Within r2SCAN, a neutral N vacancy in Hf2CN (P-3m1) (36-atom cell, from the pure elements) (remark: doubtful) is found to have a formation energy of 2.79 eV.
Within PBE, Na6SiTe (#187) is found to have a volume of 29.1 Å³/atom.
Within MS2, the (11-20) surface of BAlN2 (P3m1) (5.7 Å film) is found to have an electron affinity of 2.60 eV.
As measured, ZrO2 (tetragonal, P42/nmc) has a mean surface energy of 0.9 J/m² (nanostructure, surface enthalpy, nanocrystalline samples, area from XRD crystallite size, oxide melt solution calorimetry). Within r2SCAN+D3(BJ), the (101) surface of ZrO2 (P42/nmc) (8.8 Å film) is found to have a surface energy of 1.47 J/m2.
Within MACE-MPA-0 (machine-learned potential), Cu2GeO4 (#121) is found to have a volume of 12.5 Å³/atom.
Within PBEsol, the (100) surface of Ag2Se (P212121) (4.5 Å film) is found to have an ionization energy of 5.49 eV.
Experimentally, undoped SbSI (Pnma) has a band gap of 1.88 eV. Within vdW-DF-cx, a neutral Sb vacancy in paraelectric SbSI (Pnma) (24-atom cell) is found to have a calculated widest gap near the Fermi level of 1.305 eV and a calculated gap between filled and empty levels of 0.000 eV.
AgAs4Co (#166) was studied in MACE-MPA-0 (machine-learned potential), where its formation energy equals 0.09 eV/atom.